La4N2O3 (C2/m) | DD-RSH-CAM | calculated band gap: 3.17 eV
LuY2N3 (Imm2) | revTPSS | calculated band gap: 1.85 eV
TlSb2O4Br (P4/mmm, No. 123) | evGW0@r2SCAN | calculated band gap: 1.83 eV
half-Heusler ScPdSb | HSE06 hybrid DFT | calculated band gap: 0.47 eV [experiment: band gap = 0.23 eV]
barium indium oxide (P4/mmm, No. 123) | SCAN+rVV10 | calculated band gap: 0.63 eV [experiment: Ba2In2O5 (Ima2): optical gap = 2.94 eV (at an unstated temperature, by diffuse reflectance spectroscopy, on a polycrystal)]
AgTl4AlSe8 (P-42m, No. 111) | CAM-B3LYP | calculated band gap: 3.09 eV
YMn2Ga2C (P4/mmm, No. 123) | HISS | calculated band gap: 0.00 eV
In3GaAl2Sb6 (P-4m2, No. 115) | HSE06 hybrid DFT | calculated band gap: 0.89 eV
MgZn3Se3Te (Pmm2, No. 25), constrained to the CdZn3Se3Te lattice | HISS | calculated band gap: 2.52 eV
NaAg3ZrSe4 (P-43m), +2% biaxial strain in the (111) plane, other dimensions held | TASK | calculated band gap: 2.51 eV
RbNaO (R-3m) | HSE06 hybrid DFT | calculated band gap: 1.49 eV
Ta2TiAl9 (Fmmm, No. 69) | r2SCAN-L | calculated band gap: 0.00 eV